First-principles data

| formula | symmetry | system | experiment | functional | remark | result |
|---|---|---|---|---|---|---|
| Mo2Ag2CoAl3 intermetallic | P4mm | - | - | PBEsol | - | minimum optical phonon frequency ω_min at the Γ point (imaginary modes negative) 99.07 cm^-1 |
| ZrVCu2Si4 (zirconium vanadium copper silicide) | P4mm | - | - | HSE12s | - | volume per atom 13.9 Å^3/atom |
| TaWIrCo5 intermetallic | Amm2 | - | - | r2SCAN+rVV10 | - | mean density of states in a window of roughly ±0.2 eV centred on E_F 0.802 states/eV per atom |
| TiNiSi2 (titanium nickel silicide) | Cmcm | - | - | optB86b-vdW | doubtful: it includes the strain energy of another functional's geometry | formation energy per atom -0.54 eV atom⁻¹ |
| Cu2MnGeS4 | I-42m | ε_biax = +1% in the (001) plane | unstrained Cu2MnGeS4 (Pmn21): ordered moment = 4.3 μB (for Mn, neutron diffraction) | r²SCAN | - | largest single-site spin moment (m_max) 4.335 Bohr magnetons; median optical excitation energy 4.904 eV; elastic strain energy 0.989 meV per atom; average in-plane normal stress (+ tensile, − compressive) 0.893 GPa |
| Ti9Cd3CN2 | P-3m1 | - | - | r²SCAN | - | D_calc 6.103 g cm⁻³; avg. NN distance r_NN 2.263 angstrom; a-axis lattice constant 5.921 angstrom; unit-cell parameter c 7.243 angstrom; mean Cd-site bond distance (CN = 12) 2.959 angstrom |
| CaPdSi2Ge | I4mm | - | - | HSE06 | - | formation energy per atom -0.52 eV atom⁻¹ |
| Mo6SnSi | P4/mmm | - | - | r²SCAN | - | C33 300.5 GPa; C44 101.6 GPa; Poisson's ratio (Voigt–Reuss–Hill average) 0.370; aggregate compressional wave velocity V_P 5.820 km/s; aggregate shear-wave velocity V_S 2.641 km/s; θ_D from elastic constants 354.2 K |
| WRu8 intermetallic | I4/mmm | - | - | r²SCAN | - | a-axis lattice constant 8.089 angstrom; unit-cell parameter c 3.800 angstrom; D_calc 13.25 g cm⁻³; avg. NN distance r_NN 2.672 angstrom |
| MoW5Ir4Ni2 | Cm | +2.4% biaxial strain in the (001) plane, other dimensions held | - | r²SCAN | - | mean density of states in a window of roughly ±0.4 eV centred on E_F 0.767 states/eV per atom; average in-plane normal stress (+ tensile, − compressive) 14.48 GPa |
| Mg2Cd8S6TeSe3 | Pm | 2 GPa | - | PBEsol | - | directional harmonic mean hole mass ⟨1/m_h*⟩⁻¹ 0.434 m_e |
| C12H10Cl2ZnN2O4 | P-1 | uniaxial strain ε = -1.5% along [100] | - | rVV10 | doubtful: the cell isn't fully relaxed | effective mass of electrons 2.55 m_e |